ordered Hf0.5Ti1.5N [Amm2, orthorhombic] by r²SCAN → N(E) within ~0.4 eV of EF 0.459 states/eV per atom
C54-Si2Ti by DFT-LDA (remark: doubtful: it includes the strain energy of another functional's geometry) → E_form -0.65 eV per atom [experimental value: formation enthalpy -160 kJ/mol, or -0.554 eV/atom (mass spectrometry)]
GeO8SiTaY [I-4, tetragonal] by vdW-DF-C09 (remark: doubtful: it includes the strain energy of another functional's geometry) → E_mix (ref. YGe2TaO8 and YSi2TaO8, both I-4) 0.554 meV per atom
Ge4Pt [P4/nbm, tetragonal] by r²SCAN → calculated band gap Eg 0.00 eV
CoRuSi2 [P21, monoclinic], (100) surface, 9.1 Å thick layer by GGA-PBEsol → N(E) within ~0.2 eV of EF 0.490 states/eV per atom, largest on-site spin moment 0.000 μ_B
Na2Te, film, in (110) orientation,, thickness ≈ 8 Å, K substituted for the outermost Na by GGA-PBE → IP 3.54 eV
TlIn2P3 [P3m1], (11-20) surface, 4.2 Å film by GGA-PBEsol → surface energy σ 0.51 J/m^2
Al2As5GaIn2 [R3m, rhombohedral], (11-20) surface, 6.2 Å thick layer by AM05 → conduction band minimum below the vacuum level 4.64 eV